First-principles data

compound & space group & functional & volume [Å³ per atom] & measured \\
\hline
AgNiTe4 & P2/m & r2SCAN+rVV10 & 24.6 & - \\
Cs2RbCa2F7 & I4/mmm & r2SCAN & 19.8 & - \\
Na4Sn3F10 & C2/c & r2SCAN & 17.2 & volume = 18.19 Å³/atom (diffraction) \\
CaLaGa & P63/mmc & r2SCAN & 28.8 & - \\
KScP2S6 & Fdd2 & r2SCAN+rVV10 & 27.3 & - \\
NaRh(CO3)2 & R-3 & r2SCAN & 10.3 & - \\
CsMnInF6 & Imma & r2SCAN+U & 18.3 & - \\
Ti3MoMn2 & P4/mmm & r2SCAN & 15.4 & - \\
NiSc6S4 & Cmcm & r2SCAN & 18.3 & - \\
KCaNb2O6F & Imma & r2SCAN & 13.4 & - \\
Sm2SiCl2 & P-3m1 & r2SCAN+rVV10 & 27.3 & - \\
Cu2O(SO4) & Pnnm & r2SCAN+U & 12.9 & Cu2O(SO4) (C2/m): volume = 11.94 Å³/atom (diffraction) \\